Computed values

Calculations on Li4Ba3As4 (Immm) with hybrid DFT (HSE06) yield a theoretical energy gap of 0.53 eV.
With an optimally tuned hybrid with spin-orbit coupling, we obtain for LaCuOSe (P4/nmm) a theoretical energy gap of 2.95 eV. In the lab, LaCuOSe (P4/nmm) shows a band gap of 2.8 eV (ZrCuSiAs type).
With r2SCAN+U, we obtain for MnTi6TeO16 (Fmmm) a theoretical energy gap of 0.58 eV.
With r2SCANh, we obtain for HgZr2O4F2 (Imm2) a theoretical energy gap of 4.86 eV.
With r2SCAN0, we obtain for calcite LuBO3 (R-3c) a theoretical energy gap of 8.16 eV.
With hybrid DFT (HSE06), we obtain for W3Te2Br2 (P-1) a theoretical energy gap of 1.93 eV.
Calculations on BaLu2S4 (Pnma) with hybrid DFT (HSE06) yield a theoretical energy gap of 2.60 eV.
Calculations on LiFe2O3 (P-1) with r2SCAN+U yield a theoretical energy gap of 1.36 eV.
With DFT-PBE, we obtain for tolovkite (IrSbS) a theoretical energy gap of 1.37 eV.
With DFT (r2SCAN), we obtain for BaSiB2O6 (P21/c) a theoretical energy gap of 5.96 eV.
Calculations on K2Mo3O10 (C2/c) with DD-r2SCANH with spin-orbit coupling yield a theoretical energy gap of 6.47 eV.
Calculations on Cs2CrCl4 (Cmce) with DFT (r2SCAN) yield a theoretical energy gap of 1.22 eV.
Calculations on Cs2HfF6 (P-3m1) with an optimally tuned hybrid with spin-orbit coupling yield a theoretical energy gap of 12.45 eV.
Calculations on Mn2AlOsO6 (R3) with r2SCAN+U yield a theoretical energy gap of 1.19 eV.
With r2SCAN+rVV10, we obtain for Sc2GeF8 (Cmm2) a theoretical energy gap of 4.18 eV.
Calculations on NaMnP (P4/nmm) with hybrid DFT (HSE06) yield a theoretical energy gap of 1.77 eV.
Calculations on GeTe (P63mc) with hybrid DFT (HSE06) yield a theoretical energy gap of 0.00 eV. In the lab, GeTe (distorted rock salt, R3m) shows a band gap of 0.6 eV.
With hybrid DFT (HSE06), we obtain for Lu3CuO5 (R3m) a theoretical energy gap of 3.76 eV.
Calculations on AgCuF6 (R-3) with hybrid DFT (HSE06) yield a theoretical energy gap of 2.55 eV.
Calculations on gamma-Li3BN2 with r2SCANh yield a theoretical energy gap of 4.53 eV.
Calculations on Li3AgS2 (I-42d) with r2SCANh yield a theoretical energy gap of 3.14 eV.
Calculations on NaZnP (P-6m2) with hybrid DFT (HSE06) yield a theoretical energy gap of 1.21 eV.
Calculations on LiSr2Rh (Fm-3m) with hybrid DFT (HSE06) yield a theoretical energy gap of 0.00 eV.
With DD-r2SCANH with spin-orbit coupling, we obtain for BeGeN2 (Pna21) a theoretical energy gap of 5.73 eV. In experiments on BeGeN2 (Pmc21), the band gap is 4.9 eV (powder, diffuse reflectance).